Simulation summary

| formula | symmetry | method | result | measured |
|---|---|---|---|---|
| chalcopyrite GaCuSe$_2$ | I$\bar{4}$2d | B3LYP | lattice parameter a 5.746 Å; cell length c 11.294 Å | a = 5.607, c = 10.99 Å (chalcopyrite) |
| wurtzite-derived BeSiN$_2$ | - | optB86b-vdW | lattice parameter a 4.989 Å; b lattice parameter 5.760 Å; cell length c 4.692 Å | a = 2.869, c = 4.668 Å (mean value; basic cell, superstructure ignored, on the paper's own axes) |
| CdTm$_2$S$_4$ | Fd$\bar{3}$m | vdW-DF3-opt2 | lattice parameter a 11.079 Å | a = 11.1 Å (spinel) |
| wolframite-type WMgO$_4$ | - | HSEsol | lattice parameter a 4.661 Å; b lattice parameter 5.635 Å; cell length c 4.886 Å; lattice parameter β 90.60 ° | a = 4.688 Å (single crystal, 293 K, single-crystal X-ray diffraction, on the paper's own axes) |
| NaNO2 | Imm2 | vdW-DF2 | lattice parameter a 3.541 Å; b lattice parameter 5.475 Å; cell length c 5.586 Å | a = 3.502, b = 5.379, c = 5.521 Å (30 K, diffraction, on the paper's own axes) |
| B20 AlPt | - | PBEsol | lattice parameter a 4.868 Å | a = 4.864 Å (FeSi type (B20)) |
| rock-salt LaTe | - | B3LYP | lattice parameter a 6.570 Å | a = 6.422 Å (diffraction) |
| zinc-blende GaAs | F-43m | r2SCAN | lattice parameter a 5.666 Å | a = 5.653 Å (zincblende, 300 K) |
| Fe$_2$Ge$_3$ | P$\bar{4}$c2 | revPBE+D3 | lattice parameter a 5.468 Å; cell length c 8.813 Å | a = 5.599, c = 8.953 Å (single crystal, 298 K, single-crystal X-ray diffraction) |
| V2AlC MAX phase | P63/mmc | r2SCAN+D4 | lattice parameter a 2.878 Å; cell length c 13.080 Å | a = 2.914, c = 13.141 Å (polycrystal, powder X-ray diffraction) |
| IrSe2 | Pnma | r2SCANh | lattice parameter a 21.041 Å; b lattice parameter 3.750 Å; cell length c 5.962 Å | a = 20.94, b = 3.74, c = 5.93 Å (diffraction, on the paper's own axes) |
| VErO$_4$ | I4$_1$/amd | revPBE+D3 | lattice parameter a 7.088 Å; cell length c 6.265 Å | a = 7.103, c = 6.305 Å (zircon) |
| B1 PbSe | - | revTPSS | lattice parameter a 6.154 Å | a = 6.12 Å (rock-salt, 300 K) |
| gamma-Ni$_{31}$Si$_{12}$ | - | revPBE | lattice parameter a 6.710 Å; cell length c 12.376 Å | a = 6.671, c = 12.288 Å (diffraction) |
| La$_2$O$_2$Te | I4/mmm | rVV10 | lattice parameter a 4.165 Å; cell length c 13.225 Å | a = 4.12, c = 13.1 Å (tetragonal) |
| NaCl-type InTe | - | HSE06 | lattice parameter a 6.222 Å | a = 6.18 Å (cubic rocksalt, 300 K, powder X-ray diffraction) |
| TiAg$_2$Cs$_2$S$_4$ | P4$_2$/mcm | LDA | lattice parameter a 5.835 Å; cell length c 13.342 Å | a = 6.024, c = 13.566 Å (153 K, X-ray diffraction) |
| chalcopyrite ZnGeAs2 | I-42d | SCAN | lattice parameter a 5.658 Å; cell length c 11.187 Å | a = 5.672, c = 11.153 Å (chalcopyrite, 298 K) |
| CuSe$_3$Br | Pmna | r2SCAN+D4 | lattice parameter a 14.349 Å; b lattice parameter 4.653 Å; cell length c 7.583 Å | a = 14.363, b = 4.488, c = 7.696 Å (diffraction, on the paper's own axes) |
| Cu$_2$SrO$_2$ | I4$_1$/amd | rVV10 | lattice parameter a 5.537 Å; cell length c 9.890 Å | a = 5.469, c = 9.826 Å (powder) |
| double perovskite BiNaCs$_2$Cl$_6$ | - | revPBE | lattice parameter a 11.340 Å | a = 10.843 Å (298 K, diffraction) |
| LiClO4 | Pnma | SCAN | lattice parameter a 8.621 Å; b lattice parameter 6.742 Å; cell length c 4.801 Å | a = 8.657, b = 6.913, c = 4.832 Å (diffraction, on the paper's own axes) |
| Lu$_7$CsSe$_{11}$ | Cmce | PBEsol | lattice parameter a 15.792 Å; b lattice parameter 13.763 Å; cell length c 19.408 Å | a = 15.849, b = 13.858, c = 19.509 Å (293 K, diffraction, on the paper's own axes) |
| Heusler GaVCo$_2$ | - | rev-vdW-DF2 | lattice parameter a 5.726 Å | a = 5.779 Å |
| filled skutterudite Fe$_4$CaSb$_{12}$ | - | r2SCAN+D4 | lattice parameter a 9.156 Å | a = 9.171 Å (skutterudite) |
| PbFCl-type SrClF | - | BLYP | lattice parameter a 4.217 Å; cell length c 7.169 Å | a = 4.126 Å (PbFCl type) |
| B$_4$C | Cm | HSEsol | lattice parameter a 8.707 Å; b lattice parameter 5.563 Å; cell length c 5.012 Å; lattice parameter β 118.77 ° | - |
| zircon-type YAsO$_4$ | I4$_1$/amd | SCAN | lattice parameter a 7.057 Å; cell length c 6.289 Å | a = 7.039, c = 6.272 Å (chernovite, single crystal) |
| Cr$_3$B$_4$ | Immm | rev-vdW-DF2 | lattice parameter a 2.932 Å; b lattice parameter 2.909 Å; cell length c 12.984 Å | a = 2.952, b = 2.986, c = 13.02 Å (diffraction, on the paper's own axes) |
| γ-Si3N4 | Fd-3m | BLYP | lattice parameter a 7.841 Å | a = 7.735 Å (cubic spinel (c-Si3N4), 300 K, synchrotron x-ray powder diffraction) |
| Cs$_3$Sb$_2$Br$_9$ | P$\bar{3}$m1 | MS2 | lattice parameter a 7.994 Å; cell length c 9.796 Å | a = 7.902, c = 9.712 Å (layered vacancy-ordered perovskite, 300 K, powder XRD) |
| L10 PtFe | P4/mmm | OFR2 | lattice parameter a 2.723 Å; cell length c 3.650 Å | a = 2.719, c = 3.722 Å (ordered PtFe, small tetragonal cell) |